When AsSb₃Se₄Te₂ (Pm) is calculated with HSE06+D3(BJ), the cell volume per atom is 26.1 A^3/atom.

We ran SCAN on GaInAlAsP₂ (C222₁) (remark: doubtful: it includes the strain energy of another functional's geometry) and found that its mixing energy relative to In₂GaAsP₂ and Al₂GaAsP₂ in the I4̄m2 structure is -0.844 meV per atom.

We ran TPSS on titanium arsenide (TiAs) (P6̄m2) ((0001) in-plane biaxial strain of -2%) and found that its magnetic moment per atom is 0.39 Bohr magnetons per atom.

When CuLaTe₂ (Pmma) is calculated with HSE06, the cell volume per atom is 33.1 A^3/atom.

When MnPbO3 (R-3) is calculated with PET-OMat-S (machine-learned potential), the cell volume per atom is 18.0 A^3/atom.

We ran PBEsol on VTaB₄ (Immm) and found that its average DOS within approximately ±0.2 eV of the Fermi level is 0.385 states/eV per atom, its Hill-averaged shear modulus G_H is 237.2 GPa, its VRH Young's modulus is 565.5 GPa, its Drude ħω_p (rms average over x, y and z) is 6.108 eV, its ρ × λ (directional average) is 7.449 10⁻¹⁶ Ω m² and its Poisson's ratio (Hill) is 0.192.

When In6AlAs6Bi (R3m) is calculated with r2SCAN (remark: without LO-TO splitting), the highest Γ-point phonon frequency is 285 cm-1.

When SnSi₂ (C2/m) is calculated with r2SCAN, the cell volume per atom is 24.4 A^3/atom.

We ran PET-OMAD-S (machine-learned potential) on Nb₃HfP₄ (Pm3̄m) and found that its Hill-averaged shear modulus G_H is 54.53 GPa, its VRH Young's modulus is 147.4 GPa, its elastic stiffness coefficient c11 is 351.9 GPa, its elastic stiffness coefficient c12 is 72.88 GPa, its elastic stiffness coefficient c44 is 25.54 GPa and its Poisson's ratio (Hill) is 0.352.

We ran r2SCAN on zinc-blende GaSb (F-43m) and found that its B_0 is 53 GPa. In experiments on it, the bulk modulus is 56.5 GPa.

We ran PBEsol on half-Heusler GaPtTa and found that its calculated energy gap is 1.00 eV.

When Zr₂As (P6̄2m) is calculated with r2SCAN, the ρ is 7.162 g cm⁻³, the ⟨d_NN⟩ is 2.787 angstrom, the cell parameter a is 7.337 angstrom, the lattice parameter c is 3.840 angstrom and the average first-shell bond length around the Zr site is 3.072 angstrom.

We ran MACE-MPA-0 (machine-learned potential) on La₂MgGeO₆ (C2/m) and found that its lowest zone-centre optic mode frequency (negative when imaginary) is 66.86 cm-1.

We ran BLYP on Ni₄Pt₄Fe (I4/mmm) and found that its average DOS within approximately ±0.4 eV of the Fermi level is 1.048 states/eV per atom, its DOS spin polarization near E_F is -25.73 % and its highest spin moment of any atom is 2.925 μ_B.

We ran PET-OMAD-S+D3(BJ) (machine-learned potential) on Sb4Te4SeS3 (P1) and found that its B_0 is 42 GPa.

We ran r2SCAN on Cu₂Mg₂Ba (I4/mmm) and found that its cell volume per atom is 23.6 A^3/atom.

We ran TM on Rh₂MoMg (P4/mmm) and found that its average DOS within approximately ±0.2 eV of the Fermi level is 0.698 states/eV per atom.

When Sc₃MgO (Pmmm) is calculated with PBEsol (remark: without LO-TO splitting), the highest Γ-point phonon frequency is 461 cm-1.

When TiTa₂Si₃C₆ (P3m1) is calculated with r2SCAN-L, the average DOS within approximately ±0.4 eV of the Fermi level is 0.303 states/eV per atom.

When SnNi₂Rh (P4/mmm) is calculated with PBEsol, the cell volume per atom is 13.3 A^3/atom.

When B1 scandium nitride is calculated with SOGGA (remark: without LO-TO splitting), the highest Γ-point phonon frequency is 313 cm-1. In experiments on ScN (Fm-3m), the highest zone-centre phonon is 340.7 cm⁻¹ (film, spectroscopic ellipsometry).

We ran r2SCAN+D3(BJ)-ATM on KRbZnSnTe4 (I222) (remark: doubtful) and found that its static k value is 10.5.

We ran MACE-MPA-0 (machine-learned potential) on Ba3BeN2O (P4/mmm) and found that its lowest zone-centre optic mode frequency (negative when imaginary) is 51.88 cm-1.

When CaHfN2 (I41/amd) is calculated with r2SCAN, the m_h* (harmonic average over directions) is 0.604 mₑ.

We ran r2SCAN+D3(BJ) on Pt3TeS2Se3 (Cm) (-3% uniaxial strain along [010], other dimensions held) and found that its ⟨d_NN⟩ is 2.462 angstrom, its shortest S–neighbor distance in the first coordination shell is 2.387 angstrom and its d_max from S to its first coordination shell is 2.427 angstrom.

We ran r2SCAN on InAuSb2 (P-4m2) (on the lattice of InGaSb2) and found that its ⟨d_NN⟩ is 2.725 angstrom and its average Au-site bond length (4 nearest neighbors) is 2.671 angstrom.

We ran PBEsol on ZnBeTe₂ (P4̄m2) and found that its lowest zone-centre optic mode frequency (negative when imaginary) is 72.00 cm-1, its ε_∞ (isotropic average) is 8.235, its κ_ph ∥ c at 300 K is 18.82 W m-1 K-1 and its zero-frequency electronic refractive index (directional average) is 2.870.

We ran optB86b-vdW on Mo₆Ge₂P (P6̄2m) (same cell size and shape as V₆Ge₂P) and found that its calculated energy gap is 0.00 eV.

We ran mBJ on CdMgO₂ (R3̄m) and found that its calculated energy gap is 3.14 eV.

When Ag3Pt4Zn (I4/mmm) is calculated with HSE12s, the calculated energy gap is 0.00 eV.

When PdKCsH₂ (I4mm) is calculated with PBEsol, the Debye temperature from elastic constants is 134.9 K.

We ran HISS on V₂Ti₂CN₃ (Cmmm) and found that its cell volume per atom is 8.9 A^3/atom.